compound	symmetry	case	observed	functional	remark	result
HfPtS2Se2	Pm, monoclinic	-	-	PBE	-	m_e* 0.49 m0
Ti2SeTe3	P3m1	-	-	rev-vdW-DF2	-	crystal density 5.928 g/cm3; mean nearest-neighbor separation 2.717 angstrom; cell parameter a 3.668 angstrom; unit-cell parameter c 13.40 angstrom; ⟨d⟩ from the Ti site to its 6 NNs 2.738 angstrom
CoNiGeSi	P4mm, tetragonal	-	-	LDA	-	average Fermi velocity 3.452 10⁵ m/s
Ce2YLuO6	P3m1, trigonal	-	-	PBEsol	-	E_form -3.49 eV per atom
Ba2TiSnO6	P4/mmm, tetragonal	+2.4% strain applied along the [001] axis	-	PET-MAD-S 1.6 (machine-learned potential)	-	atomic volume 13.6 Å³ per atom
ordered Ga0.25Al0.75N	R-3m, rhombohedral	-	-	MACE-MPA-0 (machine-learned potential)	-	atomic volume 8.7 Å³ per atom
ordered Zr0.5Ti0.5O2	P2_1/m, monoclinic	-	-	PBE	-	atomic volume 12.0 Å³ per atom
LiMnO2	P2/c, monoclinic	shear strain of +3% between the [001] and [010] directions	unstrained LiMnO2 (Pmmn): ordered moment = 3.69 μB (for Mn, 11 K, neutron powder diffraction)	PBE+U	-	max. atomic spin moment m_s 3.689 μ_B
HfWO5	Pm, monoclinic	+2.4% strain applied along the [001] axis	-	PBEsol	-	ΔE vs. the undeformed cell 1.906 meV atom⁻¹; tension-positive uniaxial stress 1.866 GPa
wolframite NiWO4	-	-2.4% strain applied along the [001] axis	NiWO4 (P2/c): ordered moment = 2.25 μB (for Ni, by neutron diffraction, on a single crystal)	mBJ	-	max. atomic spin moment m_s 1.796 μ_B
tetragonal SiS2	-	-	-	PBE	-	lowest zone-center optical phonon frequency (negative if imaginary) 114.2 cm⁻¹
HfNiSi	F-43m, cubic	under uniaxial strain of +2.25% in the [001] direction, other dimensions fixed	-	PBEsol	without LO-TO splitting	highest-frequency Γ mode without LO–TO splitting 305 cm⁻¹
delta-TiN	-	-	volume = 9.49 Å³/atom (diffraction)	PBE	-	atomic volume 9.6 Å³ per atom
Ta3Ge4Si2	C2, monoclinic	shear strain of +2.25% between the [010] and [001] directions	-	rev-vdW-DF2	-	electronic DOS in a window of about ±0.2 eV centered on the Fermi energy 0.393 states/eV per atom; ΔE vs. the undeformed cell 2.742 meV atom⁻¹; shear stress σ_s 2.445 GPa
Ni11Ge2Se4	P4mm, tetragonal	-	-	LDA	-	electronic DOS in a window of about ±0.4 eV centered on the Fermi energy 0.705 states/eV per atom
SnWO5	I4mm	-	-	LDA	-	m_e* 1.34 m0
MoPtTe4	P2/m, monoclinic	-	-	rev-vdW-DF2	-	atomic volume 25.8 Å³ per atom
cassiterite (SnO2)	-	-	band gap = 3.6 eV (n-type)	LAK	-	calculated bandgap energy 1.93 eV
Mg3CdGe2Si2N8	P1, triclinic	at the lattice parameters of Mg3ZnGe2Si2N8	-	PBEsol	-	m_e* 0.30 m0
Mo2S2SeTe	P3m1	-	-	LDA (VWN)	-	calculated bandgap energy 0.31 eV
CoFe	Cm, monoclinic	+1.6% strain applied along the [100] axis	unstrained CoFe (Pm-3m): volume = 11.66 Å³/atom (diffraction)	PBEsol	-	atomic volume 11.0 Å³ per atom
Ru3NiSi3	Pnma, orthorhombic	-	-	PBE	-	magnetic moment 0.00 μB per atom
ordered Mg0.4Zn0.6O	R3m, rhombohedral	-	-	vdW-DF2	-	hole conductivity effective mass (directional harmonic mean) 0.821 m0
LiMgH2	P4/mmm, tetragonal	-	-	PBEsol	-	E_form -0.04 eV per atom